First-principles data

PBE gives Ti substituting for Sc (site 2 of 3) in Sc2AlN3 (P2/m) (1 in 8) a unit-cell edge length a of 5.365 angstrom, a lattice parameter b of 3.080 angstrom, a c lattice constant of 7.561 angstrom, an average distance from the dopant site to its 6 nearest neighbors of 2.131 angstrom and an atomic volume change ΔΩ/Ω0 of -2.059 %. revTPSS gives a freestanding sheet of MoSe4W (Pmma, No. 51) (2 layers) a theoretical band-gap energy of 1.14 eV. As measured, Mo0.5W0.5Se2 (monolayer, P63/mmc) has an optical gap of 1.57 eV (monolayer, 300 K, photoluminescence). HSE06@PBE gives O8PbSn3(010) surface (Cmmm, No. 65) (10.3 Å film) a theoretical band-gap energy of 1.39 eV. r2SCAN+rVV10 predicts that I at the Te position (ITe) in Ge4SSe2Te (Pm, No. 6) (1 in 4) has a unit-cell edge length a of 4.581 angstrom, a lattice parameter b of 3.810 angstrom, a c lattice constant of 11.04 angstrom, an average distance from the dopant site to its 3 nearest neighbors of 3.013 angstrom and an atomic volume change ΔΩ/Ω0 of -0.805 %. LAK predicts that the (10-10) surface of wurtzite AlP (P63mc) (16.8 Å film) has an electron affinity of 3.62 eV. PBEsol predicts that I substituting for Se (site 2 of 3) in a sheet of W2Mo2S5Se3 (11.1% I) (remark: doubtful) has an ionization potential (IP) of 3.87 eV. PBE predicts that FeHf2NiO6 (R3, No. 146) has a maximum local spin moment of 3.465 Bohr magnetons. HSE03 gives Al2As4In3P(010) surface (Cm, No. 8) (6.3 Å film) a theoretical band-gap energy of 0.99 eV. LDA predicts that the (11-20) surface of AlB2-type ZrB2 (P6/mmm) (4.7 Å film) has a mean density of states in a window of roughly ±0.2 eV centred on EF of 0.389 states/eV per atom. PET-OMAD-S (machine-learned potential) gives neutral B at an interstitial site (B_i) in N2TiZr (P4/mmm, No. 123) (32-atom cell, from the pure elements) an energy of formation of 4.09 eV. SCAN gives Hf3O2Sn2Zr (C2, No. 5) a mean density of states in a window of roughly ±0.4 eV centred on EF of 0.550 states/eV per atom. HSE06@PBE gives a neutral Si antisite on the Sn site (SiSn) in Ge7Si5Sn2 (Imm2, No. 44) (28-atom cell) a theoretical largest energy gap near the Fermi level of 0.865 eV and a theoretical E_LUMO − E_HOMO of 0.865 eV.